crystal & space group & experiment & functional & volume [Å³/atom] \\
\hline
LiOsWO$_{6}$ & R3 & - & DFT (r2SCAN) & 11 \\
RuIrF6 & R-3 & - & r2SCAN+rVV10 & 12 \\
rhenium trichloride & R32 & ReCl3 (R-3m): volume = 26.13 Å³/atom (diffraction) & r2SCAN+rVV10 & 28 \\
HoO(OH) & Pmn21 & - & DFT (r2SCAN) & 11 \\